crystal & symmetry & method & result & experiment \\
\hline
AgF2H & R-3m, No. 166 & DFT (PBEsol) & bulk elastic modulus 46 GPa & - \\
intermetallic WNb & R-3m, No. 166 & SCAN & density of states N(E) averaged over approximately EF ± 0.2 eV 1.075 states/eV per atom; mean Fermi velocity ⟨vF⟩ 5.173 10⁵ m/s & - \\
intermetallic EuHg & Pm-3m, No. 221 & DFT (PBEsol) & atomic volume 27 Å^3/atom & volume 29.21 Å³/atom (diffraction) \\
intermetallic MgTaPtAu & I-4m2, No. 119 & r2SCAN meta-GGA & atomic volume 17 Å^3/atom & - \\